{"compound": "trigonal Zn₂MgSeTe₂", "space_group": "P3m1", "method": "PBE", "C13 [GPa]": 25.76, "C33 [GPa]": 81.12, "C44 [GPa]": 16.16, "VRH Poisson's ratio": 0.307, "vL (polycrystal) [km s⁻¹]": 3.795, "transverse elastic wave velocity in the polycrystal [km s⁻¹]": 2.003}
{"compound": "1T-PtSe₂", "space_group": "P3̄m1", "experimental value": "PtSe2 (layered, P-3m1): C33 31.8 GPa (film, low-frequency Raman and coherent phonon spectroscopy)", "method": "PBE+D3(BJ)", "C13 [GPa]": 42.91, "C33 [GPa]": 62.34, "C44 [GPa]": 45.83, "VRH Poisson's ratio": 0.241}
{"compound": "MgPb3", "space_group": "P-6m2", "method": "RPBE", "C13 [GPa]": 26.63, "C33 [GPa]": 45.58, "C44 [GPa]": 5.02, "VRH Poisson's ratio": 0.401, "vL (polycrystal) [km s⁻¹]": 2.209, "transverse elastic wave velocity in the polycrystal [km s⁻¹]": 0.897}
{"compound": "gamma AlTi", "system": "using the TiGa cell parameters", "experimental value": "unstrained AlTi (γ, P4/mmm): Poisson's ratio 0.238", "method": "r²SCAN", "C13 [GPa]": 112.7, "C33 [GPa]": 191.7, "C44 [GPa]": 139.8, "VRH Poisson's ratio": 0.255, "vL (polycrystal) [km s⁻¹]": 7.881, "transverse elastic wave velocity in the polycrystal [km s⁻¹]": 4.517}
{"compound": "W2SiC", "space_group": "P4/mmm", "method": "r²SCAN", "C13 [GPa]": 131.1, "C33 [GPa]": 506.0, "C44 [GPa]": 46.92, "VRH Poisson's ratio": 0.346, "vL (polycrystal) [km s⁻¹]": 5.380, "transverse elastic wave velocity in the polycrystal [km s⁻¹]": 2.611}
{"compound": "BaLi2", "space_group": "P6/mmm", "method": "PBE+D3", "C13 [GPa]": 7.33, "C33 [GPa]": 11.22, "C44 [GPa]": 9.50, "VRH Poisson's ratio": 0.238, "vL (polycrystal) [km s⁻¹]": 2.848, "transverse elastic wave velocity in the polycrystal [km s⁻¹]": 1.669}
{"compound": "tetragonal Zn₆CdMgS₈", "space_group": "P4̄2m", "method": "PBE", "C13 [GPa]": 54.07, "C33 [GPa]": 87.90, "C44 [GPa]": 39.08, "VRH Poisson's ratio": 0.312, "vL (polycrystal) [km s⁻¹]": 5.187, "transverse elastic wave velocity in the polycrystal [km s⁻¹]": 2.711}
{"compound": "rhombohedral ordered Ca₃P₀.₅As₁.₅", "space_group": "R3̄m", "method": "PBEsol", "C13 [GPa]": 28.45, "C33 [GPa]": 69.89, "C44 [GPa]": 19.57}
{"compound": "trigonal GeBi₃SbTe₇", "space_group": "P3m1", "method": "rVV10", "C13 [GPa]": 25.19, "C33 [GPa]": 47.33, "C44 [GPa]": 28.83, "VRH Poisson's ratio": 0.247}
{"compound": "hexagonal PBr₃", "space_group": "P6₃", "method": "LDA", "C13 [GPa]": 19.19, "C33 [GPa]": 31.02, "C44 [GPa]": 14.51, "VRH Poisson's ratio": 0.287}
{"compound": "trigonal ordered MoSe₀.₂₅Te₁.₇₅", "space_group": "P3m1", "method": "LDA", "C13 [GPa]": 14.15, "C33 [GPa]": 50.66, "C44 [GPa]": 20.80, "VRH Poisson's ratio": 0.206}
{"compound": "trigonal V₂LiNaO₄", "space_group": "P3̄m1", "method": "PBE", "C13 [GPa]": 44.21, "C33 [GPa]": 311.8, "C44 [GPa]": 80.89, "VRH Poisson's ratio": 0.216, "vL (polycrystal) [km s⁻¹]": 8.311, "transverse elastic wave velocity in the polycrystal [km s⁻¹]": 5.004}
{"compound": "tetragonal InTiN₂", "space_group": "P4/mmm", "system": "using the HfTiN₂ cell parameters", "method": "LDA", "C13 [GPa]": 211.1, "C33 [GPa]": 531.5, "C44 [GPa]": 110.0, "VRH Poisson's ratio": 0.306, "vL (polycrystal) [km s⁻¹]": 7.933, "transverse elastic wave velocity in the polycrystal [km s⁻¹]": 4.195}
{"compound": "Hf2CN", "space_group": "P4/mmm", "method": "PBE", "C13 [GPa]": 104.6, "C33 [GPa]": 543.1, "C44 [GPa]": 176.9}
{"compound": "trigonal TiSiC₂", "space_group": "P3m1", "method": "r²SCAN", "C13 [GPa]": 106.5, "C33 [GPa]": 376.8, "C44 [GPa]": 53.91, "VRH Poisson's ratio": 0.298, "vL (polycrystal) [km s⁻¹]": 9.399, "transverse elastic wave velocity in the polycrystal [km s⁻¹]": 5.040}
{"compound": "RhIrAl2", "space_group": "P4/mmm", "method": "PBE", "C13 [GPa]": 168.0, "C33 [GPa]": 301.9, "C44 [GPa]": 117.8, "VRH Poisson's ratio": 0.304, "vL (polycrystal) [km s⁻¹]": 5.662, "transverse elastic wave velocity in the polycrystal [km s⁻¹]": 3.005}